Computed values

compound	space group	case	experiment	functional	result
cotunnite-type tin dichloride	-	based on the r²SCAN-rVV10 crystal structure	band gap 3.9 eV (300 K, diffuse reflectance)	CAM-B3LYP	computed least direct gap 6.97 eV
hexagonal MnPtGa	P63/mmc	-	-	LAK	energy of formation -0.67 eV/atom
alpha-caesium antimony chloride	P321, #150	-	volume 33.68 Å³/atom (diffraction)	vdW-DF3-opt2	volume 31.9 Å³/atom
monoclinic AsSeI	P2<sub>1</sub>/c, #14	-	volume 30.09 Å³/atom (diffraction)	DFT-PBE	volume 34.8 Å³/atom
rhombohedral diantimony tritelluride	-	-	volume 31.97 Å³/atom (302 K, diffraction)	DFT-PBE	volume 34.4 Å³/atom
rock-salt sodium hydride	-	-	a = 4.883 Å (cubic rock salt, 300 K, synchrotron powder X-ray diffraction)	SCAN	lattice constant a 4.744 Å
orthorhombic ZnSO<sub>4</sub>·7H<sub>2</sub>O	P2<sub>1</sub>2<sub>1</sub>2<sub>1</sub>, #19	-	formation enthalpy -3078.5 kJ/mol for ZnSO4(H2O)7 (goslarite, 298 K)	r2SCANh	energy of formation -1.19 eV/atom
AuCu3-type LaPd<sub>3</sub>	-	-	volume 18.89 Å³/atom (diffraction)	DFT-PBE	volume 18.9 Å³/atom
Ca2N	R-3m	-	a = 3.638 Å (anti-CdCl2 type)	DFT-PBEsol	lattice constant a 3.557 Å; lattice constant c 19.052 Å
Li2SiO3	Cmc21	-	a = 9.36, b = 5.395, c = 4.675 Å (diffraction, on the paper's own axes)	r2SCAN+D3	lattice constant a 9.297 Å; lattice constant b 5.327 Å; lattice constant c 4.636 Å
monoclinic Mg<sub>7</sub>Si<sub>4</sub>O<sub>14</sub>(OH)<sub>2</sub>	C2, #5	-	-	revTPSS	computed band gap 4.50 eV
hexagonal PrNi<sub>5</sub>	P6/mmm, #191	-	formation enthalpy -161 kJ/mol, or -0.278 eV/atom (298 K, aluminium solution calorimetry)	revPBE+D3	energy of formation -0.21 eV/atom